{"compound": "La2Ni2O5", "space_group": "C2/c", "system": "at 6 GPa", "method": "PBEsol", "remark": "doubtful", "atomic volume [Å³/atom]": 11.6}
{"compound": "cubic WCo7", "space_group": "Fm-3m, no. 225", "system": "-1% biaxial strain in the (001) plane", "method": "PET-OMat-S (machine-learned potential)", "atomic volume [Å³/atom]": 11.2}
{"compound": "rhombohedral Cu3NbSe3Te", "space_group": "R3m, no. 160", "method": "PET-OMat-S+D3(BJ) (machine-learned potential)", "atomic volume [Å³/atom]": 22.1}
{"compound": "chalcopyrite silver indium ditelluride", "lab value": "volume 33.02 Å³/atom (diffraction)", "method": "r²SCAN", "atomic volume [Å³/atom]": 34.1}
{"compound": "SrSc2HfO6", "space_group": "R-3", "method": "LAK", "atomic volume [Å³/atom]": 14.3}
{"compound": "Ruddlesden-Popper distrontium stannate", "space_group": "I4/mmm, no. 139", "system": "-1% uniaxial strain along [110]", "method": "HSE06", "atomic volume [Å³/atom]": 14.8}
{"compound": "rhombohedral BaCdPCl", "space_group": "R3m, no. 160", "method": "r²SCAN", "atomic volume [Å³/atom]": 30.1}
{"compound": "orthorhombic NiVO4", "space_group": "Imma, no. 74", "system": "+2.4% biaxial strain in the (001) plane", "method": "PBEsol", "remark": "doubtful", "atomic volume [Å³/atom]": 9.6}